DFT results

According to r²SCAN, a (11-20)-oriented surface of Cs3RbNa2As2 (No. 156) (thickness t = 5.4 Å) has a mean distance to the nearest neighbour of 3.191 Å, a distance between the film's outermost nuclei of 3.731 Å and a shortest distance between two atoms of 2.762 Å. According to PET-OMat-S (machine-learned potential), Ca2SiTe2Se2 (No. 65) has an elastic Debye temperature of 223.3 K. At the MS-B86bl level, a (10-10)-oriented surface of Ag3AuSe2 (No. 155) (thickness t = 8.4 Å) shows an electron affinity of 4.74 eV. At the HSE06 level, a (110)-oriented surface of Ca2MgAu (No. 123) (thickness t = 10.2 Å) shows a work function of 2.80 eV. According to MS1, the Au_Ru defect in Sc4RuZnGa2 (No. 166) (1 out of 4) (remark: doubtful: it includes the strain energy of another functional's geometry) has a substitution energy of -0.72 eV. According to DSH, Nb substituting for Zn (site 2 of 2) in 4H-ZnS (P63mc) (1 in 16) has a net spin moment of the cell of 3 μB and a largest spin moment on one atom of 1.906 μB. At the PBEsol level, the S_Se^{×} defect (site 1 of 3) in Ge2SSe (No. 156) (supercell size: 48 atoms) shows a mean outward shift of the defect site's first shell of neighbours of -0.048 Å and a largest shift of a host atom of 0.075 Å. At the HSE06 level, a (11-20)-oriented surface of CaPtGa (No. 187) (thickness t = 8.6 Å) (remark: doubtful: it includes the strain energy of another functional's geometry) shows a surface energy of 0.99 J/m². As measured, undoped Mg2PN3 (Cmc21) has a band gap of 5.0 eV (powder, diffuse reflectance). At the r2SCAN50 level, the Ti_Mg defect in wurtzite-derived Mg2PN3 (1 out of 12) (remark: doubtful) shows a computed widest gap near the Fermi level of 5.779 eV. According to r²SCAN, Mg3BN3 (P63/m) has a mean electron mass of 0.33 electron masses. According to PBEsol, a (11-20)-oriented surface of BaPdZn2 (No. 160) (thickness t = 6.6 Å) has a density of states within about 0.2 eV of the Fermi level of 0.545 states/eV per atom. According to PBEsol, a (110)-oriented surface of Cd2SeTe (No. 31) (thickness t = 8.0 Å) has a surface energy of 0.53 J/m². According to HSE06, Ta2PtAl3 (P63/mmc) (remark: doubtful: it includes the strain energy of another functional's geometry) has an energy of formation of -0.74 eV per atom. At the TASK level, the Ti_In^{×} defect in Ti3Au2In (No. 123) (supercell size: 24 atoms) (remark: doubtful) shows a net spin moment of the cell of 19.36 μB. According to PBEsol, a (110)-oriented surface of YSc2InN4 (No. 74) (thickness t = 4.6 Å) has an ionization potential of 3.66 eV. According to MACE-MPA-0 (machine-learned potential), a (110)-oriented surface of Ti4Ru5Sn (No. 123) (thickness t = 8.7 Å) has a surface energy of 1.99 J/m².